{"compound": "PtZnO3", "space_group": "Cmcm", "system": "P = 2 GPa", "method": "SevenNet-l3i5 (machine-learned potential)", "volume [Å³/atom]": 10.6}
{"compound": "SiO2", "space_group": "P6222", "system": "-1% biaxial strain in the (11-20) plane", "measured": "unstrained SiO2 (P6222): volume = 13.23 Å³/atom (diffraction)", "method": "PET-MAD-S 1.6 (machine-learned potential)", "volume [Å³/atom]": 13.5}
{"compound": "SnGe", "space_group": "P3m1", "method": "PET-OMAD-S (machine-learned potential)", "volume [Å³/atom]": 28.6}
{"compound": "ordered Ta0.5Nb0.5N", "space_group": "Imm2", "system": "-3% isotropic strain within the (001) plane", "method": "PET-MAD-S 1.6 (machine-learned potential)", "volume [Å³/atom]": 10.4}
{"compound": "WO3", "space_group": "Pm-3m", "measured": "WO3 (P21/c): volume = 13.22 Å³/atom (diffraction)", "method": "PBE", "volume [Å³/atom]": 14.0}
{"compound": "GeSSe", "space_group": "P3m1", "system": "uniaxial strain ∥ [11-20]: +1%", "method": "PBE+D3(BJ)", "volume [Å³/atom]": 20.8}
{"compound": "CuLiO", "space_group": "I4/mmm", "measured": "volume = 11.50 Å³/atom (diffraction)", "method": "rigid-ion Morse (force field)", "volume [Å³/atom]": 11.8}
{"compound": "cubic antiperovskite Ca3NP", "measured": "volume = 21.16 Å³/atom (diffraction)", "method": "LDA", "volume [Å³/atom]": 19.7}
{"compound": "Pd2LaSb2", "space_group": "P4/nmm", "system": "-0.5% isotropic strain within the (100) plane", "method": "PBEsol", "volume [Å³/atom]": 22.2}
{"compound": "GaOsCa2O6", "space_group": "Fm-3m", "method": "MACE-MPA-0 (machine-learned potential)", "remark": "not the ground state", "volume [Å³/atom]": 11.9}
{"compound": "PtNbSe4", "space_group": "C2/m", "method": "PBE+D3(BJ)", "volume [Å³/atom]": 21.3}
{"compound": "tetragonal PbO", "system": "-1.5% isotropic strain within the (001) plane", "measured": "unstrained PbO (P4/nmm): volume = 19.83 Å³/atom (295 K, diffraction)", "method": "rVV10", "volume [Å³/atom]": 20.4}
{"compound": "YNbCoAu", "space_group": "Amm2", "system": "at 12 GPa", "method": "MACE-MPA-0 (machine-learned potential)", "volume [Å³/atom]": 17.3}
{"compound": "In4Au", "space_group": "Ccce", "method": "vdW-DF2", "volume [Å³/atom]": 31.5}
{"compound": "Zn4BaSi3", "space_group": "P4/mmm", "method": "SevenNet-l3i5 (machine-learned potential)", "volume [Å³/atom]": 19.5}
{"compound": "ordered Hf0.5Zr0.5O2", "space_group": "I-4m2", "method": "rSCAN", "volume [Å³/atom]": 14.1}
{"compound": "LuLaO3", "space_group": "P3m1", "system": "-2.4% isotropic strain within the (0001) plane", "method": "LDA", "volume [Å³/atom]": 13.6}
{"compound": "MoSiC2", "space_group": "P63mc", "system": "-1% uniaxial strain along [0001]", "method": "PET-OMat-S (machine-learned potential)", "volume [Å³/atom]": 11.6}
{"compound": "ordered Hf0.25Ti0.75Si0.5Ge0.5", "space_group": "Pm", "system": "uniaxial strain ∥ [100]: +1%", "method": "PBEsol", "volume [Å³/atom]": 15.8}
{"compound": "BAl5N6", "space_group": "P3m1", "method": "PBEsol", "volume [Å³/atom]": 9.7}
{"compound": "Ta2O5", "space_group": "Cmmm", "system": "-1.6% isotropic strain within the (001) plane", "measured": "unstrained Ta2O5 (Pmmm): volume = 12.73 Å³/atom (diffraction)", "method": "PBEsol", "volume [Å³/atom]": 13.4}
{"compound": "CoPd2NiGe4", "space_group": "Pm", "system": "+2% biaxial strain in the (001) plane", "method": "MACE-MPA-0 (machine-learned potential)", "volume [Å³/atom]": 15.2}
{"compound": "Al2NiCo", "space_group": "Pmmm", "method": "MEAM (force field)", "volume [Å³/atom]": 11.8}
{"compound": "ZrHf2Dy", "space_group": "Pmm2", "method": "PBEsol", "volume [Å³/atom]": 23.1}